With rev-vdW-DF2, we obtain for Co₄Ge₄Sn₂Y (I4̄2m) (remark: doubtful: it includes the strain energy of another functional's geometry) an E_form of -0.38 eV/atom.
Calculations on Ta3Si2 (P4/mbm) with GGA-PBEsol yield an E_form of -0.61 eV/atom.
Calculations on W2SeTe3 (Pmc21) with DFT-LDA (remark: doubtful: it includes the strain energy of another functional's geometry) yield an E_form of -0.19 eV/atom.
With r2SCAN+D3(BJ), we obtain for a nanosheet of SbScSe₃ (R3m) (1 layer thick) an E_form of -1.04 eV/atom.
With HSE06 hybrid DFT, we obtain for In5P3As2 (R-3m) (remark: doubtful: it includes the strain energy of another functional's geometry) an E_form of -0.04 eV/atom.
Calculations on BrI₃K₂Pt (Amm2) with TPSS (remark: doubtful: it includes the strain energy of another functional's geometry) yield an E_form of -1.02 eV/atom.
With GGA-PBEsol, we obtain for CmCl₃ (P6₃/m) an E_form of -2.25 eV/atom.
With WC, we obtain for Sc3Se2S2 (C2/m) (remark: doubtful: it includes the strain energy of another functional's geometry) an E_form of -1.99 eV/atom.
Calculations on CNa₂O₃ (P6₃/mmc) with HSE06 hybrid DFT yield an E_form of -1.78 eV/atom. In the lab, CNa2O3 (C2/m) shows a formation enthalpy of -1131 kJ/mol, or -1.954 eV/atom (298 K).
With HSE06+D3(BJ), we obtain for a nanosheet of Hf₅S₈Se₂ (C2/m) (1 layer thick) (remark: doubtful: it includes the strain energy of another functional's geometry) an E_form of -1.67 eV/atom.
Calculations on AlAu₂Zr₃ (Fd3̄m) with r2SCAN meta-GGA yield an E_form of -0.53 eV/atom.
With DFT-LDA, we obtain for TlSe-type InKS₂ (remark: doubtful: it includes the strain energy of another functional's geometry) an E_form of -1.02 eV/atom.
Calculations on AgNb₃O₈ (Cm) with optB86b-vdW (remark: doubtful: it includes the strain energy of another functional's geometry) yield an E_form of -2.47 eV/atom.
Calculations on a nanosheet of AsNbO₄ (P1̄) (1 layer thick) with rVV10 yield an E_form of -2.11 eV/atom.
With DFT-LDA, we obtain for Ru5Sn7 (I4mm) (remark: doubtful: it includes the strain energy of another functional's geometry) an E_form of -0.06 eV/atom.
With GGA-PBEsol, we obtain for Al₄S₃SeTe₂ (Cm) an E_form of -0.81 eV/atom.
With DFT-LDA, we obtain for Br₃Cs (Pnma) (remark: doubtful: it includes the strain energy of another functional's geometry) an E_form of -1.28 eV/atom. Experimentally, it has a formation enthalpy of -432.6 kJ/mol (298.15 K, National Bureau of Standards evaluation of measurements).
With GGA-PBEsol, we obtain for In₄RhSc₅ (P4/mmm) an E_form of -0.60 eV/atom.
With GGA-PBEsol, we obtain for CoCrMn₂ (P4/mmm) (remark: doubtful) an E_form of 0.01 eV/atom.
Calculations on a sheet of TaNi2S3 (P21/m) (1 layer) with PET-OMat-S (machine-learned potential) (remark: doubtful: it includes the strain energy of another functional's geometry) yield an E_form of -0.65 eV/atom.
With HSE06 hybrid DFT, we obtain for Cd₄MgS₂Se₄Zn (Cm) an E_form of -0.89 eV/atom.
With DFT-LDA, we obtain for Al₃Co (P6₃/mmc) (remark: doubtful: it includes the strain energy of another functional's geometry) an E_form of -0.42 eV/atom. Measurements on Al3Co (phase not stated) find a formation enthalpy of -36.4 kcal/mol (298 K).
With PET-MAD-S 1.6 (machine-learned potential), we obtain for L12 Rh₃V an E_form of -0.42 eV/atom.
With GGA-PBEsol, we obtain for GaTaV₂ (P4/mmm) an E_form of -0.18 eV/atom.